revTPSS gives Ti3Ir2Pt in P4/mmm, tetragonal a volume of 15 Å³ per atom.
DFT (PBEsol) predicts that BaCu2GeS4 in P3121 (at 3 GPa) has a volume of 20 Å³ per atom. Experiment gives BaCu2GeS4 (P31) at ambient pressure a volume of 21.65 Å³/atom (diffraction).
rev-vdW-DF2 predicts that InS in R-3m, rhombohedral (-2% (0001) biaxial strain) has a volume of 26 Å³ per atom. In experiments on unstrained InS (Pnnm), the volume is 23.29 Å³/atom (diffraction).
DFT (PBEsol) gives Mg5S4Te in R3m, rhombohedral a volume of 24 Å³ per atom.
MS0 predicts that FrYSe2 in R-3m, rhombohedral has a volume of 34 Å³ per atom.
DFT (PBEsol) gives ZnAl2O4 spinel in Fd-3m, cubic (-1.5% [111] uniaxial strain) a volume of 9 Å³ per atom. Experiment gives unstrained ZnAl2O4 (Fd-3m) a volume of 9.46 Å³/atom (diffraction).
r2SCAN+D3(BJ)-ATM predicts that ScAl3N4 in R3m (+1.5% biaxial strain in the (0001) plane) has a volume of 12 Å³ per atom.
DFT (r2SCAN) gives CdHOBr in P63mc, hexagonal (+4.5% (0001) biaxial strain) a volume of 17 Å³ per atom.